Simulation summary

Q: What does DFT-PBEsol give for a (111) film of Rb2ZrBr6 (about 12 Å thick (on the ordered crystal's own axes), with Cs for the outermost Rb)?
A: The EA is 3.41 eV.

Task: estimate the r²SCAN+D3(BJ) result for a neutral Se vacancy defect (site 2 of 2) in zirconium diselenide (P6_3/mmc) (36-atom host supercell).
Answer: mean outward displacement of first-shell atoms from the defect site 0.377 Å and greatest distance moved by any host atom 1.614 Å

Q: What does r²SCAN+D3(BJ) give for BaBi2O4 (C2/m)?
A: The mean bond length at the Ba site for 7-fold coordination is 2.744 Å.

Q: What does DFT-PBEsol give for N substituting for O (next to 2 Cd, 2 Mg and 2 Zn) in MgCdZn2O4 (Cmmm) (substituted fraction x = 1/16)?
A: The substitutional energy is 4.88 eV.

Task: estimate the SG4 result for the (11-20) surface of PtNi3Al6 (P3m1) (4.1 Å film).
Answer: density of states within about 0.2 eV of the Fermi energy 0.753 states/eV per atom

Task: estimate the r²SCAN+rVV10 result for Mg7ScRh2Ag6 (I4mm).
Answer: cell volume per atom 17.2 Å³ per atom

Task: estimate the DFT-r2SCAN result for a neutral Ni vacancy defect in VRuCoNi (Pmmm) (32-atom host supercell) (remark: doubtful).
Answer: density of states within about 0.4 eV of the Fermi energy 0.662 states/eV per atom, spin polarization P close to the Fermi level -32.64 %, M_tot per cell 11.57 μ_B and maximum local spin moment 1.700 μ_B

Q: What does DFT-PBEsol give for the (100) Rb2PdSe2 surface (Immm) (3.8 Å slab)?
A: The surface energy is 0.55 J m-2.

Task: estimate the DFT-HSE06 result for the (11-20) surface of BaRhAg2In4 (R-3m) (11.5 Å film).
Answer: calculated energy gap 0.00 eV

Q: What does HSE06+D3 give for an ultrathin sheet of Mo2SSe2Te (Cm) (2-layer stack) (remark: doubtful)?
A: The IP is 5.61 eV.

Task: estimate the r²SCAN+rVV10 result for neutral B at an interstitial site in Ni3Cu (I4/mmm) (in the nickel-rich limit, using a cell of 32 atoms) (remark: doubtful: it includes the strain energy of another functional's geometry).
Answer: defect formation enthalpy ΔHf -0.25 eV

In experiments on undoped TeO3 (VF3-type rhombohedral (phase I, beta-TeO3), R-3c), the band gap is 3.25 eV (powder).
Task: estimate the DD-r²SCANH result for Be substituting for Te in β-tellurium trioxide (substituted fraction x = 1/8) (remark: doubtful).
Answer: calculated largest spacing between adjacent energy levels near the Fermi level 1.836 eV